Computed values

Within MACE-MPA-0 (machine-learned potential), AlGa$_{4}$InP$_{6}$ (space group P3m1) is found to have a G$_{H}$ of 39.68 GPa, a VRH Young's modulus of 102.0 GPa, a stiffness matrix element C11 of 131.7 GPa, a stiffness matrix element C12 of 57.35 GPa, a stiffness matrix element C13 of 41.34 GPa and a stiffness matrix element C33 of 171.3 GPa.
Within DFT-PBEsol, trigonal Te (space group P3221) (-1.6% uniaxial strain along [1-100]) is found to have a lowest Γ-point phonon frequency excluding acoustic modes (imaginary reported as negative) of 78.23 cm^-1.
Cl$_{2}$Fe (space group C2/m) was studied in rVV10 (remark: not the ground state), where its density of states within about 0.4 eV of the Fermi energy equals 0.838 states/eV per atom, its max. Γ phonon freq. (computed cell) equals 266.2 cm^-1 and its max. atomic spin moment m$_{s}$ equals 3.421 Bohr magnetons. Experimentally, Cl2Fe (R-3m) has an ordered moment of 4.5 μB (for Fe, neutron diffraction).
BiTeI (space group P21/c) (on the lattice of AuTeI) was studied in PBE0@PBE, where its calculated smallest valence-to-conduction band gap at the same k-point equals 1.438 eV. In the lab, unstrained BiTeI (P-3m1) shows a band gap of 0.38 eV.
Within revPBE+D3(BJ), Zn3SSeTe (space group Cm) (-0.8% uniaxial strain along [010]) is found to have a strain energy of 0.285 meV/atom and an applied uniaxial stress (σ > 0 for tension) of -0.539 GPa.
Within MACE-MPA-0 (machine-learned potential), BaCaNb$_{2}$O$_{6}$ (space group Imm2) is found to have a lowest Γ-point phonon frequency excluding acoustic modes (imaginary reported as negative) of -55.24 cm^-1.
body-centered cubic Cu (external pressure of 9 GPa) was studied in ADP (force field), where its enthalpy difference with respect to the hcp phase equals 38.69 meV/atom.
GeSi$_{2}$ (space group Cm) was studied in DFT-PBE, where its crystallographic density D$_{x}$ equals 3.329 g/cc, its mean nearest-neighbour distance equals 2.385 Å, its lattice constant a equals 13.03 Å, its b equals 3.928 Å, its unit-cell parameter c equals 11.11 Å and its angle β between the conventional lattice vectors a and c equals 115.3 deg.
MoTe$_{4}$Zr (space group P-6m2) (biaxially strained by +3% in the (0001) plane) was studied in DFT (LDA), where its atomic volume equals 27.8 Å³/atom.
MgCu2-type BaPd$_{2}$ was studied in DFT-PBEsol, where its K$_{0}$ equals 90 GPa.
N$_{2}$VW (space group Pmn2$_{1}$) (biaxially strained by +1.5% in the (001) plane) was studied in DFT-r2SCAN, where its lattice constant a equals 3.109 Å, its b equals 5.411 Å, its unit-cell parameter c equals 5.459 Å, its crystallographic density D$_{x}$ equals 9.503 g/cc, its mean nearest-neighbour distance equals 1.933 Å and its shortest center-to-vertex distance in the V coordination polyhedron equals 1.907 Å.
AlSc2Ga3N6 (space group P3m1) was studied in DFT-PBEsol, where its m$_{h}$* (harmonic average over directions) equals 0.685 m₀.
Within DFT-PBEsol, GeHfO$_{4}$ (space group Cmmm) (remark: without LO-TO splitting) is found to have a highest Γ-point phonon frequency of 800 cm^-1.
Al$_{2}$NP (space group P3m1) (biaxially strained by -2% in the (0001) plane) was studied in DFT-PBEsol, where its lowest Γ-point phonon frequency excluding acoustic modes (imaginary reported as negative) equals 142.5 cm^-1.
Within DFT-r2SCAN, B$_{6}$P (space group R-3m) (external pressure of 1.5 GPa) is found to have an atomic volume of 8.7 Å³/atom.
O$_{4}$SiSn (space group F-43m) was studied in DFT-PBEsol, where its atomic volume equals 22.4 Å³/atom.
Cs2AgInCl6 double perovskite (space group Fm-3m) was studied in DFT-PBE (remark: doubtful), where its mean electronic dielectric constant ε$_{∞}$ equals 3.647 and its zero-frequency electronic refractive index (directional average) equals 1.910.
Within PET-OMat-S (machine-learned potential), NbS$_{3}$SeTa (space group P3m1) (remark: doubtful: it includes the strain energy of another functional's geometry) is found to have an E$_{form}$ of -0.97 eV/atom.
O$_{6}$Sr$_{2}$TiZr (space group I4/m) (-2.25% axial strain in the [110] direction) was studied in DFT-r2SCAN (remark: doubtful), where its m$_{h}$* (harmonic average over directions) equals 2.062 m₀.
Within MACE-MPA-0 (machine-learned potential), Co$_{3}$Cu$_{3}$FeW (space group P-4m2) is found to have an E$_{form}$ of 0.16 eV/atom.
Within DFT-PBEsol, AlAsClCu (space group R3m) (biaxially strained by +1.2% in the (0001) plane) is found to have a calculated smallest valence-to-conduction band gap at the same k-point of 1.025 eV.
Within DFT (LDA), simple cubic Bi is found to have a K$_{0}$ of 58 GPa. In the lab, Bi (R-3m) shows a bulk modulus of 34.2 GPa (at 4.2 K, from ultrasonic wave velocities, on a single crystal).
A two-dimensional (2D) nanosheet of BN was studied in PBE0@PBE, where its calculated smallest valence-to-conduction band gap at the same k-point equals 6.863 eV.
InN$_{2}$Sc (space group R-3m) was studied in DFT (LDA), where its m$_{h}$* (harmonic average over directions) equals 0.397 m₀, its G$_{H}$ equals 116.1 GPa, its VRH Young's modulus equals 294.0 GPa, its stiffness matrix element C11 equals 409.2 GPa and its stiffness matrix element C12 equals 123.4 GPa.